Computed values

NbRuCo4 (space group F-43m), +1.5% biaxial strain in the (111) plane | MACE-MPA-0 (machine-learned potential) | E(ε) − E(0) 6.044 meV per atom | mean biaxial stress (tension positive) 5.033 GPa
HfTiPt3Ni3 (space group Fmmm), at 6 GPa | vdW-DF-cx | DOS within ~0.4 eV of EF 0.494 states/eV per atom
Nb3VRh4 (space group I4/mmm) | DFT (PBEsol) | cell parameter a 5.591 angstrom | unit cell dimension c 7.587 angstrom | theoretical density 10.38 g cm⁻³ | nearest-neighbor distance averaged over all atoms 2.739 angstrom
Zr2MnCu (space group Immm), -1.5% biaxial strain in the (001) plane | MACE-MPA-0 (machine-learned potential) | E(ε) − E(0) 4.116 meV per atom | mean biaxial stress (tension positive) -2.596 GPa
NaMgYI6 (space group P312), on the lattice of NaMgBiI6 | SevenNet-l3i5+D3(BJ) (machine-learned potential) | compression modulus 19 GPa
LiRhCo2C (space group P4/mmm) | SevenNet-0 (machine-learned potential) | elastic stiffness constant C44 22.78 GPa | Poisson's ratio (Hill) 0.357 | polycrystalline P-wave velocity 5.508 km/s | transverse elastic wave velocity in the polycrystal 2.597 km/s | Debye temperature derived from elastic moduli 388.2 K
MnAu4Mg3 (space group I4/mmm), +2.25% biaxial strain in the (001) plane, other dimensions held | r2SCAN meta-GGA | magnetic moment 0.5 μB/atom
KSnAs (space group P6_3mc), +2% biaxial strain in the (10-10) plane, other dimensions held | DFT (PBEsol) | conduction-band effective mass 0.12 m_e
PbNiC2O6 (space group R-3m), at 5 GPa | vdW-DF2 | largest on-site spin moment 1.640 Bohr magnetons
K2TlNbO4 (space group I-42m) | DFT (PBEsol) | lowest optical-branch frequency at the BZ center (negative for an imaginary mode) -59.12 cm⁻¹ | mean clamped-ion dielectric constant 3.592 | directionally averaged long-wavelength refractive index 1.895 | Δn (ne − no) 0.159
Ga2O3 (space group Pnma), +1.5% uniaxial strain along [100] | HSE06+D3(BJ) | calculated electronic band gap 3.3 eV; vs experiment: unstrained Ga2O3 (γ, defect spinel): band gap 5.0 eV
Ac2SeH4 (space group R-3m) | DSH | calculated minimum direct band gap 3.975 eV
Nb5WCo4 (space group P4/mmm) | PET-OMat-S (machine-learned potential) (remark: doubtful: it relaxed to a cell whose proportions differ from the given one's by over 8%) | compression modulus 176 GPa
Ta5Mn4Ir (space group P4/mmm), -1.2% uniaxial strain along [110] | r2SCAN meta-GGA | ⟨ε⊥⟩ 0.445 %
α-quartz GeO2 (space group P3121) | WC | VRH shear modulus G 19.99 GPa | E_VRH 51.68 GPa | elastic stiffness constant C11 55.20 GPa | elastic stiffness constant C12 28.48 GPa | elastic stiffness constant C13 27.25 GPa; vs experiment: C11 68.1 GPa (single crystal, Brillouin scattering), C12 25.1 GPa (single crystal, Brillouin scattering), C13 32 GPa (single crystal, Brillouin scattering); GeO2 (amorphous): shear modulus 18.7 GPa (glass, listed for glass transition range), Young's modulus 43.1 GPa
Zn4TeSSe2 (space group P1) | r2SCAN meta-GGA | conduction-band effective mass 0.15 m_e
AgAu2CuIn2 (space group P3m1), on the lattice of NiAu2CuIn2 | vdW-DF2 | DOS within ~0.2 eV of EF 0.232 states/eV per atom
Cr2Ni2AgAu3 (space group Fmmm), on the lattice of Cr2Pd2AgAu3 | r²SCAN+rVV10 | magnetic moment 1.1 μB/atom
PtAgCuAl (space group Pmmm), -0.8% biaxial strain in the (001) plane | r2SCAN meta-GGA | maximum distance from Ag to its first-shell neighbors 2.853 angstrom | out-of-plane strain ε⊥ for the (001) orientation 0.885 %
NaLa2TaO6 (space group P21/c) | DFT (PBEsol) (remark: doubtful) | hole conductivity effective mass (directional harmonic mean) 2.948 m_e
YNb2Al4 (space group I4/mmm) | HSEsol | DOS within ~0.2 eV of EF 0.345 states/eV per atom | VRH shear modulus G 90.57 GPa | E_VRH 219.4 GPa | elastic stiffness constant C11 225.0 GPa | elastic stiffness constant C12 95.11 GPa | elastic stiffness constant C13 62.62 GPa
Mg2Y3 (space group P4/mmm) | HSE12s | DOS within ~0.2 eV of EF 0.949 states/eV per atom
Zr2TaC2 (space group C2/c) | HSE06 hybrid DFT | DOS within ~0.2 eV of EF 0.277 states/eV per atom | VRH shear modulus G 140.6 GPa | E_VRH 340.9 GPa | Poisson's ratio (Hill) 0.212 | polycrystalline P-wave velocity 6.616 km/s | transverse elastic wave velocity in the polycrystal 3.999 km/s
Rb2CaSe2O8 (space group R-3m), -2.25% biaxial strain in the (0001) plane | r2SCAN meta-GGA | calculated electronic band gap 4.6 eV
ZrNbMnFe (space group F-43m) | PET-OMat-S (machine-learned potential) | VRH shear modulus G 73.47 GPa | E_VRH 193.7 GPa | elastic stiffness constant C11 334.7 GPa | elastic stiffness constant C12 99.50 GPa | elastic stiffness constant C44 53.12 GPa | Poisson's ratio (Hill) 0.319
MnB (space group Cmcm) | DFT (PBEsol) | magnetic moment 0.8 μB/atom; vs experiment: saturation moment per atom 0.77 μB (10 K, vibrating-sample magnetometry)
LiBC (space group P6_3/mmc) | HSE06@PBE | calculated electronic band gap 1.6 eV
YFe2Al2 (space group I4/mmm), spins ferromagnetic | DFT (PBEsol) | magnetic moment 0.3 μB/atom
Hf2Nb3CrN6 (space group P3m1) | DFT-LDA | DOS within ~0.4 eV of EF 0.426 states/eV per atom | spin polarization near the Fermi level -2.74 % | largest on-site spin moment 1.859 Bohr magnetons
Ga2TeSe (space group P-6m2) | HSE06+D3 | theoretical density 5.162 g cm⁻³ | nearest-neighbor distance averaged over all atoms 2.506 angstrom | cell parameter a 3.924 angstrom | unit cell dimension c 16.70 angstrom | mean distance between the gallium site and the 4 closest atoms 2.536 angstrom
gamma-MnS (space group P6_3mc), at 2 GPa | DFT (PBEsol) (remark: not the ground state) | relative change in volume ΔV/V0 -4.191 %
BaHgIn (space group P63/mmc) | DFT (PBEsol) | volume 31 Å³ per atom